Computed values

We ran r²SCAN on the LaNb3O9 (10-1) surface [P2_1/m] and found that its ionization energy is 7.12 eV.

When Ba16Mn7SnI48 [P-1] is calculated with r2SCAN+U+rVV10, the density is 5.04 g/cm³ and the energy above competing phases is 5 meV/atom.

When Ag [Fm-3m] is calculated with r2SCAN+rVV10, the density is 10.58 g/cm³, the cohesive energy is 3.17 eV/atom and the states at Fermi level is 0.255 per eV per atom. When it is measured, the density is 10.53 g/cm³ (polycrystal, rod) and the cohesive energy is 3 eV per atom (fcc).

When ZnAl2S4 [I-4] is calculated with r²SCAN, the density is 2.82 g/cm³, the energy above competing phases is -23 meV/atom and the cohesive energy is 4.12 eV/atom. In the lab, ZnAl2S4 (wurtzite, P63mc) shows a density of 2.65 g/cm³ (experimental density).

We ran r²SCAN on Ti5Al2C3 [R-3m] and found that its surface energy of the lowest termination of the easiest face is 1.84 J/m² and its work function of the lowest termination of the easiest face is 4.25 eV.

We ran r²SCAN on the (110) surface of BaCdGeTe4 [Ama2] and found that its ionization energy is 5.41 eV.

We ran r²SCAN on CaTi3O7 [Pnma] and found that its theoretical least direct gap is 3.32 eV.

When α-Ti2O3 is calculated with r2SCAN+rVV10, the shear modulus is 97 GPa and the Young's modulus is 256 GPa. In experiments on it, the shear modulus is 93.92 GPa (α-Al2O3 type, 300 K, Hill average of single-crystal constants, ultrasonic pulse).

When Al5C3N [P6_3/mmc] is calculated with DD-RSH-CAM, the theoretical band gap is 2.57 eV. As measured, Al5C3N (alloy, P63/mmc) has a band gap of 2.2 eV.

When BaI2·2H2O [C2/c] is calculated with HSE06, the theoretical least direct gap is 4.81 eV, the theoretical band gap with spin-orbit coupling is 4.53 eV, the density is 4.13 g/cm³ and the energy above competing phases is 6 meV/atom. In experiments on it, the density is 4.205 g/cm³.

We ran r2SCAN+rVV10 on Hf2SiAsTe2 [P-4m2] and found that its density is 8.63 g/cm³, its cohesive energy is 5.22 eV/atom and its states at Fermi level is 0.21 per eV per atom.

We ran HSE06 on Zn4Fe4CrRh3O16 [C2/m] and found that its net moment is 0.11 μB/atom.

We ran r²SCAN on Hf4InN [P2/m] and found that its theoretical band gap is 0.00 eV.

When Na2HoWO4(PO4) [Ibca] is calculated with HSE06 (remark: 4f levels left out), the theoretical least direct gap is 6.47 eV and the theoretical band gap with spin-orbit coupling is 6.42 eV.

We ran r²SCAN on the V2RuGe (211) surface [Ama2] and found that its surface energy is 2.36 J/m2.

We ran r²SCAN on the (210) surface of NaLuTi2O6 [Pmn21] and found that its surface energy is 1.16 J/m2.

We ran r2SCAN+rVV10 on the α-Al2O3 (0001) surface [R-3c] and found that its semilocal electron affinity is -0.02 eV and its semilocal ionisation energy is 6.81 eV. In the lab, Al2O3 (phase not stated) shows an electron affinity of 1.92 eV.

We ran r²SCAN on P_i in TaRu3 [P-6m2] and found that its volume that one added P atom takes up is 17.8 Å³ and its change of the cell's net moment with one P atom added is 0.00 μB.

When the LaPtGa (101) surface [Pnma] is calculated with r²SCAN, the adsorption energy of H by r2SCAN is -0.53 eV, the adsorption energy of S by r2SCAN is -2.629 eV and the adsorption energy of H less that of S by r2SCAN is 2.09 eV.

We ran r²SCAN on L12 DyAl3 and found that its density is 5.34 g/cm³, its energy above competing phases is 19 meV/atom and its states at Fermi level is 0.27 per eV per atom. When DyAl3 (phase not stated) is measured, the density is 5.267 g/cm³ (X-ray density).

When K16ZrSi7Se8S16 [Cm] is calculated with r2SCAN+rVV10, the energy of formation is -1.29 eV/atom.

We ran r2SCAN+rVV10 on V_Zn^× in ZnBeO2 [Pna2_1] (Zn-rich) and found that its defect formation energy is 6.28 eV.

When BaCu2Ga [R-3m] is calculated with r2SCAN+rVV10, the bulk modulus is 58 GPa.

We ran r²SCAN on Ni3Se8 [R-3] and found that its shear modulus is 41 GPa and its Young's modulus is 100 GPa.

We ran r2SCAN+U on Cu2CoTeO6 [I212121] and found that its density is 6.19 g/cm³ and its energy above competing phases is 4 meV/atom.

When Ti16CoC8As7 [Amm2] is calculated with r²SCAN, the theoretical band gap is 0.00 eV.

When CdAs [Pbca] is calculated with HSE06, the theoretical least direct gap is 0.85 eV and the theoretical band gap with spin-orbit coupling is 0.62 eV.

We ran r²SCAN on CuPdS2 [Pmna] and found that its density is 5.30 g/cm³, its energy above competing phases is 35 meV/atom, its cohesive energy is 3.81 eV/atom and its states at Fermi level is 0.29 per eV per atom.

We ran r2SCAN+rVV10 on HgCdTeS [I2_12_12_1] and found that its energy of formation is -0.40 eV/atom.

We ran HSE06 on calcite-type InBO3 and found that its electronic permittivity is 3.30, its lowest optical vibration at Γ is 157 cm⁻¹ and its highest vibration at Γ, with the longitudinal shift is 1412 cm⁻¹.

When Ni2V4O9 [Cc] is calculated with r2SCAN+U, the volume is 9.9 Å³/atom.

When the SrCaAl4O8 (211) surface [Imm2] is calculated with r²SCAN, the surface energy is 1.57 J/m2.